Computed values

We ran LDA on Mg₂ZnHgSTe₃ in Pmm2 and found that its calculated smallest direct gap is 0.658 eV.

We ran r²SCAN on Cs₂LiYF₆ in Fm3̄m and found that its volume is 17.1 Å³ per atom.

We ran MACE-MPA-0 (machine-learned potential) on Ag₂Cu₃PdSn₂ in Pm and found that its volume is 16.4 Å³ per atom.

When Mo₆C₅ in C2/m (+1% uniaxial strain along [100]) is calculated with SevenNet-0 (machine-learned potential), the volume is 11.4 Å³ per atom.

We ran PBEsol on ordered NiSi₀.₂₅Ge₀.₇₅ in Pm (+1% uniaxial strain along [010]) and found that its density of states within about 0.2 eV of the Fermi level is 0.271 states/eV per atom, its energy relative to the unstrained cell is 0.563 meV/atom and its uniaxial stress, positive in tension is 1.131 GPa.

We ran PET-OMat-S (machine-learned potential) on Co₃NiSi₈ in Pm3̄m (+1% uniaxial strain along [110]) and found that its energy relative to the unstrained cell is 0.690 meV/atom and its uniaxial stress, positive in tension is 1.708 GPa.

When iron palladium (FePd) in Pm3̄m is calculated with PBE (remark: not the ground state), the formation energy is 0.05 eV per atom.

We ran PBE+D3(BJ) on Sb2SSeTe in R3m (+0.75% biaxial strain in the (0001) plane) and found that its lowest optical phonon at the zone centre (negative if imaginary) is 48.84 cm⁻¹.

When YBi2O4Cl in P4/mmm (+1.5% uniaxial strain along [001]) is calculated with PBE, the energy relative to the unstrained cell is 0.644 meV/atom and the uniaxial stress, positive in tension is 1.041 GPa.

We ran r²SCAN on HgBiO₂ in P2₁/m and found that its calculated band gap is 0.00 eV.

We ran PET-OMat-S (machine-learned potential) on yavapaiite-type BaMoP₂O₈ (+1% biaxial strain in the (001) plane) and found that its volume is 15.1 Å³ per atom. Measurements on unstrained BaMoP2O8 (C2/m) find a volume of 14.06 Å³/atom (diffraction).

When Zn2SSe in P3m1 (at 1 GPa) is calculated with PET-OMat-S+D3(BJ) (machine-learned potential), the volume is 20.7 Å³ per atom.

When Ta₂Nb₂MoC₅ in Imm2 is calculated with PBEsol, the calculated band gap is 0.00 eV.

We ran HSE06 on Ce3ZrO8 in C2/m and found that its calculated smallest direct gap is 3.728 eV.

We ran PBE on YVO₃ in P6₃/mmc and found that its density of states within about 0.2 eV of the Fermi level is 0.326 states/eV per atom, its spin polarisation near the Fermi level is 57.84 % and its largest spin moment on one atom is 1.667 μB. As measured, YVO3 (low-temperature perovskite phase (below 75 K), Pnma) has an ordered moment of 1.72 μB (single crystal, for V, neutron diffraction magnetic refinement).

We ran PBE on a two-dimensional (2D) nanosheet of AgBiCl₄ (+4% uniaxial strain along a shortest lattice vector, other dimensions held) (remark: doubtful) and found that its mean electron effective mass is 0.63 electron masses.